Calculated properties

We ran SevenNet-l3i5+D3(BJ) (machine-learned potential) on Ba2LuPO6 [Fm-3m, cubic] and found that its volume is 13 Å³/atom.
We ran r²SCAN+rVV10 on Li3TeH [Pm-3m, cubic] and found that its volume is 15 Å³/atom.
When BaTaRuAs2 [I-4m2, tetragonal] is calculated with DFT (PBEsol), the volume is 22 Å³/atom.
When CsRbV2N4 [F-43m] (-1% uniaxial strain along [110]) is calculated with DFT (PBEsol), the volume is 17 Å³/atom.
We ran DFT (LDA) on Sn4Se7S [R3m] and found that its volume is 25 Å³/atom.
When ordered Zr0.5Ti0.5PtSi [P-4m2, tetragonal] is calculated with r²SCAN+D3(BJ), the volume is 18 Å³/atom.
When HgTe [F-43m] is calculated with DFT (r2SCAN), the volume is 36 Å³/atom. Experiment gives it a volume of 33.85 Å³/atom (diffraction).
When Ni3AgN [Pm-3m] (-3% biaxial strain in the (001) plane) is calculated with PET-OMat-S (machine-learned potential), the volume is 11 Å³/atom.
We ran DFT (r2SCAN) on Ti5Cr [Cmmm] and found that its volume is 16 Å³/atom.
When spinel Ni2GeO4 is calculated with HISS, the volume is 10 Å³/atom.
We ran hybrid DFT (HSE06) on RuPd5 [P-62m, hexagonal] and found that its volume is 15 Å³/atom.
We ran DFT (r2SCAN) on FeN [I4/mmm, tetragonal] and found that its volume is 9 Å³/atom. In experiments on FeN (F-43m), the volume is 9.99 Å³/atom (diffraction).
When Hf3TiCN3 [Pmmm, orthorhombic] is calculated with MACE-MPA-0 (machine-learned potential), the volume is 11 Å³/atom.
When Cd4HgO5 [I4/m] is calculated with DFT (PBEsol), the volume is 13 Å³/atom.
We ran HSE06+D3(BJ) on MgVBr4 [P2/m, monoclinic] and found that its volume is 25 Å³/atom.
When Sc6O [P-31m, trigonal] is calculated with optB88-vdW, the volume is 20 Å³/atom.